First-principles data

formula  symmetry  case  method  remark  formation energy [eV/atom]  expt.
Pt2Cu3  No. 166  -  PBEsol  -  -0.05  -
corundum V2O3  No. 167  -  PBE  doubtful: it includes the strain energy of another functional's geometry  -2.27  formation enthalpy -2.51 eV/atom (298 K)
ordered Ga0.5Al0.5As0.5P0.5  No. 8  -  revPBE+D3(BJ)  doubtful: it includes the strain energy of another functional's geometry  -0.38  -
ordered ZnZr0.5Ti0.5O3  No. 12  -  r²SCAN+D3(BJ)  -  -2.69  -
TiBr3  P-1  sheet, 1 layer  SevenNet-0 (machine-learned potential)  doubtful: it includes the strain energy of another functional's geometry  -1.37  -
BP  No. 194  -  PET-OMat-S (machine-learned potential)  doubtful: it includes the strain energy of another functional's geometry  -0.02  BP (cubic, F-43m): formation enthalpy -27.6 kcal/mol (298 K)
GaAlWO6  P-421m  -  LDA  doubtful: it includes the strain energy of another functional's geometry  -2.63  -
L12 PtCu3  -  -  PET-OMAD-S (machine-learned potential)  -  -0.13  formation enthalpy -43.2 kJ/mol
Bi2SbAsSe3Te3  Pm  -  PBE+D3(BJ)  -  -0.20  -
TaNbW2S8  -  sheet  r²SCAN  -  -1.05  -
ordered Zn0.5Cd0.5In2S4  No. 216  -  revTPSS  doubtful: it includes the strain energy of another functional's geometry  -0.62  -
ordered Sn0.3Ge0.4Si0.3  No. 8  -  MACE-MPA-0 (machine-learned potential)  -  0.08  -
Bi5SbSe9  -  2D sheet  LDA  doubtful: it includes the strain energy of another functional's geometry  -0.25  -
beta-Si3N4  -  -  RPBE  doubtful: it includes the strain energy of another functional's geometry  -0.94  formation enthalpy -828 kJ/mol (powder, 298.15 K, fluorine combustion calorimetry)
Co2NiAgAl4  No. 47  -  MACE-MPA-0 (machine-learned potential)  -  -0.44  -
MgCdHg3ZnTe6  No. 1  -  PBE  doubtful: it includes the strain energy of another functional's geometry  -0.33  -